At the r²SCAN level, double perovskite La2ZnIrO6 (at 2.5 GPa) shows a net magnetic moment μ of 0.10 Bohr magnetons per atom.

At the TASK level, spinel ZnGa2O4 [Fd-3m] shows a hole eff. mass (directional harmonic avg.) of 1.577 mₑ.

According to r²SCAN, Ir8FeCo [Cmmm, no. 65] has a density of 19.86 g/cm³, a ⟨dNN⟩ of 2.669 angstrom, a unit-cell parameter a of 3.830 angstrom, a unit-cell parameter b of 18.84 angstrom, a cell length c of 3.831 angstrom and an average Ir-site bond length (12 nearest neighbors) of 2.701 angstrom.

At the r2SCAN+rVV10 level, AsSb [P6_3mc, no. 186] shows a volume of 31.5 A^3/atom. Experiment gives AsSb (R-3m) a volume of 25.35 Å³/atom (diffraction).

At the HSE06 level, AgNi2VS4 [P-42m] (+2% biaxial strain in the (001) plane) shows a largest single-site spin moment (m_max) of 0.902 Bohr magnetons.

According to HSE06, PtMo2Se2Te4 [P-6m2] (+2% biaxial strain in the (0001) plane, other dimensions held) has a calculated band gap of 0.00 eV.

At the SevenNet-l3i5 (machine-learned potential) level, Zr3NbIn2C2 [P3m1] shows a VRH shear modulus G of 53.51 GPa, a Young's modulus (Voigt–Reuss–Hill average) of 139.4 GPa, an elastic stiffness coefficient c11 of 193.8 GPa, an elastic stiffness coefficient c12 of 80.47 GPa, an elastic stiffness coefficient c13 of 79.56 GPa and an elastic stiffness coefficient c33 of 191.6 GPa.

According to MACE-MPA-0 (machine-learned potential), PbIn2Se2Te2 [I-4m2, no. 119] (remark: without LO-TO splitting) has a highest Γ-point phonon frequency of 198 cm-1.

At the r2SCAN+rVV10 level, AgNaTa2O6 [Amm2] (remark: doubtful) shows a hole eff. mass (directional harmonic avg.) of 1.666 mₑ.

At the HSE06 level, Sn4HgSe5 [I4/mmm, no. 139] (remark: doubtful: it includes the strain energy of another functional's geometry) shows an enthalpy of formation of -0.34 eV per atom.

According to r²SCAN, Al5NAs2Sb2 [R3m, no. 160] has a volume of 22.7 A^3/atom.

According to PBEsol, Pd7Ni3 [C2/m] has an electronic DOS in a window of about ±0.2 eV centered on the Fermi energy of 1.674 states/eV per atom, a near-EF spin polarization of -59.01 % and a largest single-site spin moment (m_max) of 0.830 Bohr magnetons.

At the PBEsol level, C6H11I3N2O [P2_1/c, no. 14] (at 2 GPa) shows a largest C–ligand distance in the first coordination shell of 1.486 angstrom and a relative volume variation of -16.38 %.

At the PBEsol level, Sr2UMnO6 [Fm-3m, no. 225] shows a largest single-site spin moment (m_max) of 3.313 Bohr magnetons.

At the r2SCAN+D3(BJ) level, CuInI4 [C2/m] (at 8 GPa) shows a unit-cell parameter a of 12.62 angstrom, a unit-cell parameter b of 3.910 angstrom, a cell length c of 6.737 angstrom, a density of 6.964 g/cm³, a ⟨dNN⟩ of 2.757 angstrom and a shortest Cu–neighbor distance in the first coordination shell of 2.740 angstrom.

According to r²SCAN, Pb3CdS4 [I4/mmm, no. 139] has a density of 7.114 g/cm³, a ⟨dNN⟩ of 2.839 angstrom, a unit-cell parameter a of 5.883 angstrom and a cell length c of 23.26 angstrom.